Simulation summary

AlTaO4 (Pbcn), +1.6% biaxial strain in the (010) plane
functional: r2SCAN
energy difference ΔE with respect to the unstrained lattice: 7.444 meV per atom
average in-plane normal stress (+ tensile, − compressive): 7.329 GPa

orthorhombic TiSrO<sub>3</sub> (Amm2)
functional: MACE-MPA-0 (machine-learned potential)
V/N: 12.4 A^3/atom
experiment: TiSrO3 (Pm-3m): volume 11.85 Å³/atom (diffraction)

rhombohedral W<sub>2</sub>Sr<sub>3</sub>O<sub>9</sub> (R-3c)
functional: LDA
hole eff. mass (directional harmonic avg.): 2.323 m0

trigonal AlGa<sub>2</sub>PAs<sub>2</sub> (P3m1), -0.75% biaxial strain in the (11-20) plane
functional: r2SCAN
V/N: 21.7 A^3/atom

cotunnite-type PbF<sub>2</sub>, +2.4% biaxial strain in the (001) plane
functional: PBEsol
CBM effective mass: 0.83 m0

tetragonal NiPdFeMn (P4mm)
functional: LDA
remark: doubtful: it relaxed to a cell whose proportions differ from the given one's by over 8%
theoretical bandgap: 0.00 eV

Pb3HgS2Se2 (Cm)
functional: PBE
CBM effective mass: 0.34 m0

MgZn3O4 (R3m), -3% uniaxial strain along [1-100]
functional: PBEsol
c-axis lattice parameter: 31.65 Å
D<sub>calc</sub>: 5.025 g cm⁻³
mean NN distance: 1.966 Å
shortest Zn–X distance (X in the first shell): 1.969 Å
longest Zn bond length in the first coordination shell: 1.978 Å
average transverse strain: 1.118 %

rhombohedral ordered Ba<sub>0.5</sub>Sr<sub>0.5</sub>HfO<sub>3</sub> (R3m)
functional: LDA
remark: doubtful
ΔH<sub>f</sub>: -3.68 eV atom⁻¹

monoclinic NiFe<sub>3</sub>P<sub>4</sub> (Pm), +1.5% uniaxial strain along [100]
functional: PET-OMAD-S (machine-learned potential)
V/N: 11.2 A^3/atom

hexagonal RbC<sub>8</sub> (P6/mmm), -3% biaxial strain in the (0001) plane
functional: r2SCAN+D3(BJ)
remark: doubtful
density of states within about 0.2 eV of the Fermi energy: 0.209 states/eV per atom

CsCl-type RuGa
functional: MACE-MPA-0 (machine-learned potential)
v<sub>L</sub> (polycrystal): 5.494 km/s
v<sub>t</sub> (polycrystal): 2.934 km/s
Debye temperature from elastic constants: 404.6 K

Ga3NP2 (P3m1)
functional: PBEsol
Hill-averaged shear modulus G<sub>H</sub>: 52.43 GPa
Young's modulus E in the Hill approximation: 133.7 GPa
c<sub>11</sub>: 166.5 GPa
c<sub>12</sub>: 65.72 GPa
c<sub>13</sub>: 53.20 GPa
c<sub>33</sub>: 215.8 GPa

hexagonal ReMoSe<sub>4</sub> (P-6m2), at 6 GPa
functional: rev-vdW-DF2
dilatation ΔV/V: -9.242 %

tetragonal NbTiSr<sub>2</sub>O<sub>6</sub> (I4/m), -1% uniaxial strain along [100]
functional: r2SCAN
c-axis lattice parameter: 7.995 Å
D<sub>calc</sub>: 5.476 g cm⁻³
mean NN distance: 2.120 Å
shortest Sr–X distance (X in the first shell): 2.671 Å
longest Sr bond length in the first coordination shell: 2.959 Å
average transverse strain: 0.259 %

monoclinic CuAgGeTe<sub>3</sub> (Cm)
functional: SevenNet-l3i5 (machine-learned potential)
lowest zone-centre optic mode frequency (negative when imaginary): 29.49 cm^-1

y-Y<sub>2</sub>Si<sub>2</sub>O<sub>7</sub>, -2% uniaxial strain along [100]
functional: PBEsol
remark: doubtful
hole eff. mass (directional harmonic avg.): 4.015 m0

ReMoNb<sub>2</sub>SeS<sub>7</sub>, 2D sheet
functional: revPBE
density of states within about 0.2 eV of the Fermi energy: 0.323 states/eV per atom

monoclinic ordered MnSe<sub>0.5</sub>Te<sub>0.5</sub> (Cm)
functional: PET-OMat-S (machine-learned potential)
remark: doubtful
Hill-averaged shear modulus G<sub>H</sub>: 11.58 GPa
Young's modulus E in the Hill approximation: 31.35 GPa
Poisson's ratio (Voigt–Reuss–Hill average): 0.354
v<sub>L</sub> (polycrystal): 3.358 km/s
v<sub>t</sub> (polycrystal): 1.596 km/s
Debye temperature from elastic constants: 174.2 K

trigonal ordered In<sub>0.5</sub>Ga<sub>0.5</sub>FeO<sub>3</sub> (P-3m1)
functional: MACE-MPA-0 (machine-learned potential)
remark: without LO-TO splitting
maximum zone-center phonon frequency (no LO-TO splitting): 524 cm^-1

HfTi3O8 (P2), +3% biaxial strain in the (001) plane
functional: PBE
hole eff. mass (directional harmonic avg.): 1.765 m0

zinc-blende Si<sub>0.5</sub>Ge<sub>0.5</sub> (F-43m)
functional: PBE
Hill-averaged shear modulus G<sub>H</sub>: 57.01 GPa
Young's modulus E in the Hill approximation: 136.1 GPa
c<sub>11</sub>: 131.8 GPa
c<sub>12</sub>: 45.16 GPa
c<sub>44</sub>: 68.51 GPa

tetragonal ordered Sr<sub>0.5</sub>Ca<sub>0.5</sub>SnO<sub>3</sub> (P4/mmm)
functional: rigid-ion Morse (force field)
remark: without LO-TO splitting
maximum zone-center phonon frequency (no LO-TO splitting): 836 cm^-1

Ti3SnO8 (C2/m), +2.4% biaxial strain in the (001) plane, other dimensions held
functional: r2SCAN
theoretical bandgap: 2.05 eV

BiMnSbTe<sub>4</sub>, 2D sheet
functional: PBE
largest local magnetic moment (spin contribution): 4.622 μB

W2Mo2GeSi7 (P4mm)
functional: PBE
density of states within about 0.4 eV of the Fermi energy: 0.141 states/eV per atom

L10 NiCo
functional: PBEsol
V/N: 10.4 A^3/atom

InGa3P4 (Amm2)
functional: SevenNet-0 (machine-learned potential)
remark: without LO-TO splitting
maximum zone-center phonon frequency (no LO-TO splitting): 344 cm^-1

monoclinic NiPtCo<sub>2</sub>Si<sub>4</sub> (Pm), at 4.5 GPa
functional: PBEsol
theoretical bandgap: 0.00 eV

BiSbSTe2, sheet, +3% biaxial strain in its plane
functional: PBEsol
remark: without LO-TO splitting
maximum zone-center phonon frequency (no LO-TO splitting): 219 cm^-1

orthorhombic VW<sub>2</sub>TiSi<sub>4</sub> (Pmm2)
functional: PET-MAD-S 1.6 (machine-learned potential)
remark: doubtful: it relaxed to a cell whose proportions differ from the given one's by over 8%
ΔH<sub>f</sub>: -0.19 eV atom⁻¹

Hf2ZrTiN4 (Pmm2), -2% biaxial strain in the (001) plane
functional: PET-MAD-S 1.6 (machine-learned potential)
energy difference ΔE with respect to the unstrained lattice: 13.21 meV per atom
average in-plane normal stress (+ tensile, − compressive): -9.640 GPa